Computed values

Q: What does MACE-MPA-0 (machine-learned potential) give for Cd2 S1 Se1 [No. 115] (-0.8% biaxial strain in the (001) plane)?
A: The volume per atom is 28.1 Å³ per atom.

Task: estimate the PBEsol result for bcc Rb.
Answer: volume per atom 86.2 Å³ per atom
When it is measured, the volume is 87.10 Å³/atom (5 K, diffraction).

Task: estimate the PBE result for C3 Nb1 Ta1 Ti1 [No. 107].
Answer: volume per atom 10.9 Å³ per atom

Q: What does MEAM (force field) give for B20 PtAl?
A: The volume per atom is 14.5 Å³ per atom.